Simulation summary

MnFe$_2$Co$_6$Si$_3$ (I4/mmm) by PBE (remark: doubtful) => density of states within about 0.4 eV of the Fermi energy 0.538 states/eV per atom, spin polarisation of the electronic states near the Fermi level -18.47 %
zinc-blende GaN (F-43m), (110) surface, 20.7 Å film by GLLB-SC => calculated bandgap energy 3.02 eV; vs lab value: bulk GaN (zinc blende, F-43m): band gap = 3.28 eV (direct)
fcc Al, (1 1 0) surface, thickness t = 11.4 Å by vdW-DF-cx => surface energy 1.27 J/m^2; vs lab value: Al (Fm-3m): mean surface energy = 0.98 J/m² (crystal-vapor)
Mg$_2$Ag (I4/mmm), Sn replacing Mg, 1 out of 18 by TPSS (remark: doubtful: it includes the strain energy of another functional's geometry) => energy of substitution 0.17 eV
BeCdSn$_2$P$_4$ (I-4), (1 0 0) surface, thickness t = 5.7 Å by HSE06@PBE => CBM depth below vacuum 3.44 eV
GeSnC$_2$ (R3m), (11-20) surface, thickness t = 5.1 Å by PBE => density of states within about 0.2 eV of the Fermi energy 0.280 states/eV per atom
zinc blende InSb by vdW-DF-C09 => calculated bandgap energy 0.00 eV; vs lab value: band gap = 0.24 eV (zinc blende)
delta-WN, C replacing N, 1 out of 18 by r2SCAN (remark: doubtful: it includes the strain energy of another functional's geometry) => energy of substitution -0.56 eV
GeSb$_2$SeTe$_3$ (R3m), ultrathin sheet, 1-layer-thick film by r²SCAN+rVV10 (remark: doubtful) => CBM depth below vacuum 4.91 eV
MoSn2 (P6222), (0001) surface, 4.9 Å film by SCAN => workfunction 4.37 eV
La2B4O8BrCl (P1) by AM05 => average volume per atom 13.7 A^3/atom
TiTaNbC$_3$ (I4mm), (1 1 0) surface, thickness t = 4.4 Å by PBE => workfunction 3.50 eV
layered hexagonal AlN (P6$_3$/mmc), O replacing N, 1 out of 24 by PBEsol => lattice parameter along the a axis 3.312 Å, lattice parameter c 4.146 Å, mean distance between the dopant and its 5 nearest neighbours 2.037 Å, change in cell volume per atom 0.794 %
CuPt-ordered InGaSb$_2$, (11-20) surface, thickness t = 9.1 Å by r2SCAN => mean NN distance 2.697 Å, slab thickness between the outermost nuclei 7.655 Å, shortest interatomic distance 2.644 Å
Ga$_2$AlN$_3$ (P3m1), neutral Al vacancy (site 1 of 2), 36-atom host supercell by HSE06@PBE => calculated largest energy gap near the Fermi level 1.355 eV, calculated E$_{LUMO}$ − E$_{HOMO}$ 0.578 eV, total spin magnetic moment of the cell 2.998 Bohr magnetons, largest atomic spin magnetic moment 0.249 Bohr magnetons; vs lab value: Ga2AlN3 (alloy, P63mc): band gap = 4.09 eV (film, photoluminescence peak)
CoPtNi (I4mm), (1 1 0) surface, thickness t = 5.6 Å by r2SCAN => magnetic moment 1.11 μB/atom
Cd$_2$SSe (P3m1), Sb replacing Se (site 1 of 3), 1 out of 9 by LDA (remark: doubtful: it includes the strain energy of another functional's geometry) => energy of substitution 2.13 eV
Au$_6$Cu (R-3m), (11-20) surface, thickness t = 4.4 Å by PBEsol => workfunction 5.06 eV
NaH6Al3Se2O14 (R-3m), neutral Se interstitial, 26-atom cell, from the pure elements by PBEsol => formation energy 2.96 eV
In3GaTe2Se2 (C2) by PBEsol => E$_f$ -0.34 eV/atom
Sn$_4$SeS$_7$ (P3m1) by PET-OMAD-S+D3(BJ) (machine-learned potential) => average volume per atom 21.4 A^3/atom
SiGe (Imm2) by PET-OMat-S (machine-learned potential) => average volume per atom 21.9 A^3/atom
β-Si$_3$N$_4$, Sb replacing Si, 1 out of 12 by PBEsol => lattice parameter along the a axis 7.711 Å, lattice parameter c 2.972 Å, mean distance between the dopant and its 4 nearest neighbours 2.040 Å, change in cell volume per atom 4.166 %
Rb$_2$SnBr$_2$I$_4$ (Imm2) by PBE => average volume per atom 43.8 A^3/atom